Computed values

compound  space group  case  method  remark  volume per atom [Å³/atom]  experiment
TiTaCoAl<sub>3</sub>  Amm2  -  DFT (PBEsol)  -  14.6  -
GaIn<sub>3</sub>Sb<sub>4</sub>  Amm2  -  PET-OMat-S (machine-learned potential)  -  34.9  -
α-Ti  P63/mmc  -  DFT (PBE)  -  17.4  volume 17.66 Å³/atom (diffraction)
Sc6CoTe2  P-62m  -  MACE-MPA-0 (machine-learned potential)  -  21.8  -
InAl<sub>3</sub>O<sub>6</sub>  R3  -  PBEsol+D3(BJ)  -  9.4  -
Cs<sub>2</sub>TlNiF<sub>6</sub>  Fm-3m  at 5 GPa  PET-OMat-S (machine-learned potential)  -  16.9  -
Cu<sub>2</sub>SeI<sub>2</sub>  Pmmm  -  DFT-LDA  -  29.0  -
SnSi<sub>2</sub>  Fm-3m  -  DFT (PBEsol)  -  22.6  -
antiperovskite Mn<sub>3</sub>ZnC  -  -  SevenNet-0 (machine-learned potential)  -  11.6  -
tantalum mononitride  I4<sub>1</sub>md  under biaxial strain of +1% in the (001) plane  DFT (PBEsol)  -  10.8  unstrained TaN (P6/mmm): volume 11.31 Å³/atom (diffraction)
cubic Ba<sub>2</sub>BiSbO<sub>6</sub>  -  +2% strain applied along the [111] axis  SevenNet-0 (machine-learned potential)  -  16.4  unstrained Ba2BiSbO6 (Fm-3m): volume 15.79 Å³/atom (diffraction)
MgCdAl4O8  F-43m  +1.5% biaxial strain in the (001) plane  SevenNet-0 (machine-learned potential)  -  10.4  -
Al<sub>2</sub>PAs  R3m  -  PBE+D4  -  21.5  -
KCrAs<sub>2</sub>O<sub>7</sub>  C2  -  PET-OMat-S (machine-learned potential)  -  18.6  -
Sc<sub>2</sub>ZnSi  P4/mmm  at 4.5 GPa  PET-OMAD-S (machine-learned potential)  doubtful: it relaxed to a cell whose proportions differ from the given one's by over 8%  16.6  -
Ge3Si3N8  C2  -1.5% biaxial strain in the (001) plane  MACE-MPA-0 (machine-learned potential)  -  10.5  -